Sr$_{2}$Sn (Pnma) by DFT-PBE -> volume 38.6 Å³/atom [experiment: volume 37.94 Å³/atom (diffraction)]
La$_{2}$NiPtGe$_{6}$ (P4mm) by DFT-r2SCAN -> volume 19.6 Å³/atom
VTcO$_{4}$ (Pc) by r2SCAN+U -> volume 10.3 Å³/atom
Fe2O(CO3)2 (P-1) by DFT-PBE -> volume 15.8 Å³/atom
InRe$_{3}$Se$_{4}$Br$_{2}$ (C2/m) by r2SCAN+rVV10 -> volume 24.7 Å³/atom
LiCaSb (P6$_{3}$/mmc) by DFT-r2SCAN -> volume 24.8 Å³/atom
Li$_{5}$BiO$_{5}$ (C2/m) by r2SCANh -> volume 10.4 Å³/atom [experiment: Li5BiO5 (Cm): volume 10.52 Å³/atom (diffraction)]
LiMnFe$_{2}$O$_{4}$ (P1) by r2SCAN+U -> volume 9.8 Å³/atom